## Zn4Ga2O7 (P6_3/mmc, #194)
HSE06 hybrid DFT results
calculated direct band gap: 2.78 eV

## Al2TeO6 (P42/mnm)
HSE06 hybrid DFT results
calculated direct band gap: 4.23 eV
calculated E_g^SOC: 4.24 eV

## LiH2PO4 (Pna2_1, #33)
HSE06 hybrid DFT results
calculated direct band gap: 7.62 eV

## BaAuO2 (C2/m, #12)
r2SCAN meta-GGA results
calculated direct band gap: 1.79 eV

## MgHgTe2 (I-42d, #122)
HSE06 hybrid DFT results
calculated direct band gap: 1.63 eV

## Ca3AlAs3 (Pnma, #62)
HSE06 hybrid DFT results
calculated direct band gap: 1.32 eV
calculated E_g^SOC: 1.23 eV

## schafarzikite-type NiSb2O4
HSE06 hybrid DFT results
calculated direct band gap: 3.13 eV
calculated E_g^SOC: 2.93 eV

## GeSeS (I2_12_12_1, #24)
r2SCANh results
calculated direct band gap: 3.00 eV
calculated E_g^SOC: 2.88 eV
volumetric mass density: 3.90 g/cm³
E_hull (compound itself excluded from the hull): 14 meV atom⁻¹
expt.: GeSeS (α): density 4 g/cm³

## Ge2Te3 (C2/m, #12)
HSE06 hybrid DFT results
calculated direct band gap: 1.64 eV

## MgTa2O6 (Pbcn)
HSE06 hybrid DFT results
calculated direct band gap: 4.88 eV
calculated E_g^SOC: 4.72 eV
volumetric mass density: 7.93 g/cm³
E_hull (compound itself excluded from the hull): -35 meV atom⁻¹
expt.: MgTa2O6 (P42/mnm): band gap 4.28 eV (absorption edge in optical transmission), optical gap 4.28 eV (at an unstated temperature, from the absorption edge in transmission, on a single crystal)

## Nd2Ta2O7Cl2 (C2/m)
HSE06 hybrid DFT results
remark: 4f levels left out
calculated direct band gap: 4.69 eV

## SnGe2O6 (P4_2/mnm, #136)
HSE06 hybrid DFT results
calculated direct band gap: 3.29 eV